At the PBE level, rock-salt LiCl (Fm-3m) shows an atomic volume of 17.2 Å3/atom. When it is measured, the volume is 17.00 Å³/atom (diffraction).
At the PET-MAD-S 1.6 (machine-learned potential) level, W2Ta (I4/mmm) shows an atomic volume of 16.5 Å3/atom.
At the PBE level, hcp Ru (P63/mmc) shows an atomic volume of 13.8 Å3/atom. Experimentally, it has a volume of 13.57 Å³/atom (diffraction).
At the r2SCAN level, Nb2CN (#156) shows an atomic volume of 13.6 Å3/atom.
According to r2SCAN, SrNi2Ge2 (#139) has an atomic volume of 17.8 Å3/atom.
According to SevenNet-l3i5 (machine-learned potential), rock-salt ZrN (Fm-3m) (at 2.5 GPa) has an atomic volume of 12.2 Å3/atom. In experiments on ZrN (Fm-3m) at ambient pressure, the volume is 11.99 Å³/atom (diffraction).
According to PET-OMAD-S (machine-learned potential), KAgBr2 (P4/mmm) has an atomic volume of 27.9 Å3/atom.
At the PBEsol level, GaAlP2 (P3m1) shows an atomic volume of 20.2 Å3/atom.
According to r2SCAN, rock-salt CsCl (Fm-3m) has an atomic volume of 42.9 Å3/atom. Experimentally, it has a volume of 43.24 Å³/atom (diffraction).
According to LDA, AlBP2 (#115) ((110) in-plane biaxial strain of -1.5%) has an atomic volume of 15.1 Å3/atom.
According to PET-OMat-S (machine-learned potential), HfZrV2N4 (#65) (remark: not the ground state) has an atomic volume of 10.6 Å3/atom.
According to PBEsol, HfPtSi (F-43m) (-0.75% biaxial strain in the (111) plane) has an atomic volume of 18.3 Å3/atom. Measurements on unstrained HfPtSi (Pnma) find a volume of 15.91 Å³/atom (diffraction).
At the PBEsol level, L21 ZrNi2In shows an atomic volume of 15.1 Å3/atom.
At the LDA level, Na2IF (P4/mmm) shows an atomic volume of 23.6 Å3/atom.
At the PBEsol level, cadmium germanium phosphide chalcopyrite shows an atomic volume of 22.2 Å3/atom. Experimentally, it has a volume of 22.15 Å³/atom (diffraction).
At the PBE+D3(BJ) level, cubic strontium fluoride ((001) in-plane biaxial strain of -2.4%) shows an atomic volume of 15.9 Å3/atom. In the lab, unstrained SrF2 (Fm-3m) shows a volume of 15.54 Å³/atom (diffraction).
At the PBEsol+D3(BJ) level, GaAlSb2 (P-4m2) (at 6 GPa) shows an atomic volume of 25.7 Å3/atom.
According to PET-OMAD-S (machine-learned potential), wurtzite boron phosphide (#186) (at 4 GPa) has an atomic volume of 11.3 Å3/atom. Experiment gives BP (F-43m) at ambient pressure a volume of 11.77 Å³/atom (diffraction).
At the Tersoff (force field) level, zinc-blende ZnO ((111) in-plane biaxial strain of +3%) shows an atomic volume of 12.2 Å3/atom. Experiment gives unstrained ZnO (P63mc) a volume of 11.90 Å³/atom (293 K, diffraction).
According to LAK, fluorite-type SrCl2 (Fm-3m) has an atomic volume of 28.7 Å3/atom. Experiment gives it a volume of 28.30 Å³/atom (diffraction).
According to GFN1-xTB (tight binding), ordered Ge0.5Si0.5C (#115) has an atomic volume of 11.8 Å3/atom.
At the vdW-DF-C09 level, matlockite-type SrFI shows an atomic volume of 24.9 Å3/atom.
At the MACE-MPA-0 (machine-learned potential) level, AuCuSn2 (#164) shows an atomic volume of 21.5 Å3/atom.
At the PBE level, BaCO3 (barium carbonate) (#160) (+1.5% [0001] uniaxial strain) shows an atomic volume of 15.8 Å3/atom. In experiments on unstrained BaCO3 (Pnma), the volume is 15.19 Å³/atom (diffraction).
According to GFN1-xTB (tight binding), rutile ruthenium(IV) oxide ((001) in-plane biaxial strain of +2%) has an atomic volume of 10.8 Å3/atom. Measurements on unstrained RuO2 (P42/mnm) find a volume of 10.46 Å³/atom (diffraction).
According to TPSS, normal spinel magnesium aluminate ((001) in-plane biaxial strain of -1.5%) has an atomic volume of 9.5 Å3/atom. In the lab, unstrained MgAl2O4 (Fd-3m) shows a volume of 9.87 Å³/atom (diffraction).
At the AM05 level, AlCu (#166) shows an atomic volume of 13.3 Å3/atom. Experimentally, AlCu (C2/m) has a volume of 14.03 Å³/atom (diffraction).
According to r2SCAN, CuAu-ordered Ga2PAs (P-4m2) has an atomic volume of 21.5 Å3/atom.
At the SevenNet-l3i5 (machine-learned potential) level, TaVC2 (P-6m2) shows an atomic volume of 10.5 Å3/atom.
At the PBEsol+D3(BJ) level, BeCdSSe (#156) ((0001) in-plane biaxial strain of -1.2%) shows an atomic volume of 19.5 Å3/atom.
According to Stillinger-Weber (force field), zinc-blende cadmium telluride (#216) ((110) in-plane biaxial strain of -1%) has an atomic volume of 34.0 Å3/atom. When unstrained CdTe (F-43m) is measured, the volume is 34.01 Å³/atom (diffraction).
At the MACE-MPA-0 (machine-learned potential) level, AgAlS2 (silver aluminium sulfide) (#156) (+1.5% [0001] uniaxial strain) shows an atomic volume of 19.0 Å3/atom. In the lab, unstrained AgAlS2 (P3m1) shows a volume of 18.14 Å³/atom (diffraction).